Simulation summary

[rev-vdW-DF2] ordered GeS0.125Se0.875 (Cm, No. 8), +2.4% equibiaxial strain in (001): volume = 24.0 Å³/atom
[PBEsol] Cd7Al (P4/mmm, No. 123) (remark: without LO-TO splitting): highest zone-center phonon frequency = 167 cm-1
[GFN1-xTB (tight binding)] CoNiSi2 (Pmn21, No. 31): volume = 12.8 Å³/atom
[PET-MAD-S 1.6 (machine-learned potential)] AgP2BiSe6, two-dimensional (2D) nanosheet, in-plane ε_xx = ε_yy = +1.5%: energy relative to the unstrained cell = 2.774 meV/atom, mean in-plane stress, positive in tension = 0.743 N/m
[PET-MAD-S 1.6 (machine-learned potential)] NbW2Mo2 (Cm, No. 8), (001) plane strained biaxially by +3.6%, remaining dimensions unchanged: energy relative to the unstrained cell = 55.90 meV/atom, mean in-plane stress, positive in tension = 14.67 GPa
[PBE] Zr2CN (P4/mmm, No. 123), +2.4% equibiaxial strain in (001): strain normal to the (001) plane = -1.003 %
[SevenNet-0 (machine-learned potential)] Ag6InSn (P4/mmm, No. 123), -2% [001] uniaxial strain: energy relative to the unstrained cell = 0.752 meV/atom, uniaxial stress, positive in tension = -0.610 GPa
[PBEsol] CrCl2 (chromium(II) chloride) (Pnn2, No. 34), (001) plane strained biaxially by -2.4%, remaining dimensions unchanged: mean distance to the nearest neighbour = 2.336 Å, shortest distance from Cl to its first shell of neighbours = 2.336 Å, longest distance from Cl to its first shell of neighbours = 2.362 Å
[SevenNet-0 (machine-learned potential)] ordered ScTa0.5Nb0.5O4 (P2, No. 3), -0.75% [001] uniaxial strain: volume = 12.0 Å³/atom
[PET-OMAD-S (machine-learned potential)] Sc2InGaN4 (Pmm2), +1% biaxial strain in the (001) plane, other dimensions held: energy relative to the unstrained cell = 3.280 meV/atom, mean in-plane stress, positive in tension = 4.609 GPa
[SevenNet-0 (machine-learned potential)] Pb2ZrSnO6 (Pmm2, No. 25): formation energy = -1.95 eV/atom
[AM05] 2H-Si0.5Ge0.5: bulk modulus = 80 GPa
[MACE-MPA-0 (machine-learned potential)] rutile-type ruthenium dioxide, -1.2% equibiaxial strain in (001): volume = 10.8 Å³/atom; vs lab value: unstrained RuO2 (P42/mnm): volume = 10.46 Å³/atom (diffraction)
[PBEsol] AlBN2 (P3m1): lowest optical phonon at the zone centre (negative if imaginary) = 117.8 cm⁻¹, mean electronic relative permittivity = 4.883, long-wavelength refractive index (mean over directions) = 2.210, birefringence (extraordinary less ordinary index) = 0.009
[PET-MAD-S 1.6 (machine-learned potential)] ordered In0.5Ga0.5P0.5Sb0.5 (Pmm2, No. 25), +0.8% equibiaxial strain in (010): energy relative to the unstrained cell = 1.184 meV/atom, mean in-plane stress, positive in tension = 0.865 GPa
[PBE+D3(BJ)] VPtTe4 (P2/m, No. 10), +3% equibiaxial strain in (100): calculated band gap = 0.00 eV